First-principles data

compound	symmetry	method	result	experimental value
4H-Ge	P63/mmc	r2SCAN+rVV10	density 5.34 g/cm³; energy above competing phases 8 meV/atom; cohesive energy 4.05 eV/atom	Ge (Fd-3m): cohesive energy 3.85 eV per atom (experimental); Ge (diamond cubic, Fd-3m): density 5.323 g/cm³ (293 K)
Cs$_2$MnMoF$_6$	P2/c	r2SCAN+U	computed band gap 3.6 eV	-
CsTiF$_4$	P4/mmm	DFT-PBE	energy of formation -3.2 eV per atom	-
Tl3VSe4	I-43m	hybrid DFT (HSE06)	computed least direct gap 2.38 eV	-
Si3O4Br2Cl2	I41	DFT (r2SCAN)	volume 29 Å³ per atom	-
C14 ZrFe$_2$	P6$_3$/mmc	DFT (r2SCAN)	energy of formation -0.2 eV per atom	ZrFe2 (Fd-3m): formation enthalpy -75 kJ/mol, or -0.259 eV per atom (give or take 0.021, at 298 K, from a review of thermodynamic studies)
VTc	Pm$\bar{3}$m	DFT (r2SCAN)	shear modulus 137 GPa; Young's modulus 352 GPa	-
La$_6$Si$_3$Te$_{14}$	P3	r2SCAN+rVV10	volume 32 Å³ per atom	-